DFT results

- HI6Os (No. 12), at 2 GPa: r2SCAN+D3(BJ) density of states within about 0.4 eV of the Fermi level 0.874 states/eV per atom, highest zone-centre vibration of the computed cell 972.6 cm⁻¹
- CV2Zr (No. 194): PBEsol density of states within about 0.2 eV of the Fermi level 1.315 states/eV per atom
- BiBr2I4Li2Tl (No. 1): PBEsol (remark: doubtful) mean electron mass 0.53 electron masses
- ordered Sn0.4Si0.4Ge0.2 (No. 8): r2SCAN energy of formation 0.10 eV per atom
- CdF6GaIn (No. 149), +1.2% biaxial strain in the (0001) plane: PBE0+SOC computed band gap 4.34 eV
- Au2GeHgS2Se2 (No. 5): LDA energy of formation -0.14 eV per atom
- Hf3InTi2 (No. 65): optPBE-vdW density of states within about 0.2 eV of the Fermi level 1.249 states/eV per atom
- wurtzite OZn, -1.2% biaxial strain in the (10-10) plane: LDA volume 11.4 Å³ per atom [observed: unstrained OZn (P63mc): volume = 11.90 Å³/atom (298 K, diffraction)]